{"compound": "rock salt CaO", "space_group": "#225", "system": "external pressure of 15 GPa", "experimental value": "CaO (Fm-3m) at ambient pressure: volume = 13.92 Å³/atom (300 K, diffraction)", "method": "PET-MAD-S 1.6 (machine-learned potential)", "average volume per atom [Å³/atom]": 12.4}
{"compound": "KNbO2", "space_group": "#194", "method": "DFT-LDA", "C13 [GPa]": 66.80, "C33 [GPa]": 325.5, "C44 [GPa]": 84.65, "Poisson's ratio (Voigt–Reuss–Hill average)": 0.240, "polycrystalline longitudinal sound velocity [km s⁻¹]": 7.380, "transverse wave speed c_T in a polycrystalline solid [km s⁻¹]": 4.318}
{"compound": "B1 ScSe", "system": "-0.75% uniaxial strain parallel to [110]", "method": "DFT (PBEsol)", "calculated energy gap [eV]": 0.00}
{"compound": "RuSc", "space_group": "#221", "system": "in the TiRu lattice", "method": "DFT (r2SCAN)", "B_0 [GPa]": 242}
{"compound": "Zr3TaC4", "space_group": "Pm-3m", "method": "DFT (PBE)", "electronic density of states near the Fermi level (within about 0.4 eV) [states/eV per atom]": 0.219}
{"compound": "CdZnSe2", "space_group": "P-4m2", "method": "DFT-LDA", "ΔE_f [eV per atom]": -0.58}
{"compound": "ordered Ga0.5Al0.5P", "space_group": "#115", "method": "DFT (PBEsol)", "remark": "doubtful", "electron band mass [m_0]": 0.34}
{"compound": "Al2Cu", "space_group": "#123", "method": "WC", "remark": "doubtful", "average band velocity magnitude at E_F [10⁵ m/s]": 10.24}